DFT results

With GGA-PBEsol, we obtain for the zinc-blende boron phosphide(110) surface (F-43m) (d_slab = 6.4 Å) an E_vac − E_VBM of 5.77 eV.
Calculations on the GeSiO4(001) surface (P-421m) (d_slab = 16.7 Å) with r²SCAN yield an E_vac − E_VBM of 6.71 eV.
With PBE0, we obtain for the (11-20) surface of rhombohedral LaAlO3 (R-3c) (8.0 Å film) an E_vac − E_VBM of 7.56 eV.
With GGA-PBEsol, we obtain for the Ga2NAs(11-20) surface (P3m1) (d_slab = 7.1 Å) an E_vac − E_VBM of 4.98 eV.
With HSE06@PBE, we obtain for the (010) surface of Ga2AlPAs2 (Imm2) (11.9 Å film) an E_vac − E_VBM of 5.53 eV.
With GGA-PBEsol, we obtain for the zinc-blende ZnS(110) surface (F-43m) (d_slab = 3.8 Å) an E_vac − E_VBM of 6.08 eV. When it is measured, the ionisation energy is 7.5 eV ((110) face, photoemission).
With r²SCAN, we obtain for a (110)-oriented surface of SiSe2 (silicon diselenide) (I-42d) (d_slab = 12.1 Å) an E_vac − E_VBM of 6.47 eV.
Calculations on a nanosheet of InTe (indium monotelluride) (P63/mmc) (2 monolayers) with PBE+D3(BJ) yield an E_vac − E_VBM of 5.05 eV.